PBEsol run on cubic ordered Ta0.75Nb0.25 (Fm-3m) finished: volume per atom = 18 Å^3/atom
PET-OMAD-S (machine-learned potential) run on OsTe2 (Pa-3) finished: volume per atom = 22 Å^3/atom [measured: volume = 21.81 Å³/atom (diffraction)]
revTPSS run on β-brass (CuZn) (Pm-3m) finished: volume per atom = 12 Å^3/atom [measured: volume = 12.77 Å³/atom (diffraction)]
AM05 run on trigonal BaMg2Sb2 (P-3m1), at 1.5 gigapascals finished: volume per atom = 31 Å^3/atom [measured: BaMg2Sb2 (P-3m1) at ambient pressure: volume = 31.92 Å³/atom (diffraction)]
LDA+SOC run on AuCu3-type LaPd3 finished: volume per atom = 17 Å^3/atom [measured: volume = 18.89 Å³/atom (diffraction)]
r²SCAN run on B2 nickel monoaluminide (Pm-3m) finished: volume per atom = 12 Å^3/atom [measured: volume = 11.96 Å³/atom (diffraction)]
r²SCAN run on cubic WRe (Pm-3m) finished: volume per atom = 15 Å^3/atom
r2SCAN+D3(BJ) run on half-Heusler lithium zinc phosphide, uniaxial strain ε = -1% along [001] finished: volume per atom = 15 Å^3/atom [measured: unstrained LiZnP (F-43m): volume = 16.08 Å³/atom (diffraction)]